First-principles data

[optB88-vdW] cubic boron monophosphide (remark: without LO-TO splitting): maximum zone-center phonon frequency (no LO-TO splitting) = 795 cm⁻¹ [experimental value: highest zone-centre phonon = 794 cm⁻¹ (zinc blende, 300 K, Raman scattering)]
[BLYP] orthorhombic NGO (remark: without LO-TO splitting): maximum zone-center phonon frequency (no LO-TO splitting) = 595 cm⁻¹
[PBE] BaFe12O19 [P63/mmc] (remark: without LO-TO splitting): maximum zone-center phonon frequency (no LO-TO splitting) = 590 cm⁻¹ [experimental value: BaFe12O19 (M-type hexaferrite (magnetoplumbite), P63/mmc): highest zone-centre phonon = 720 cm⁻¹ (film, Raman scattering)]
[PBE0] t-sodium tetrathioantimonate (remark: without LO-TO splitting): maximum zone-center phonon frequency (no LO-TO splitting) = 403 cm⁻¹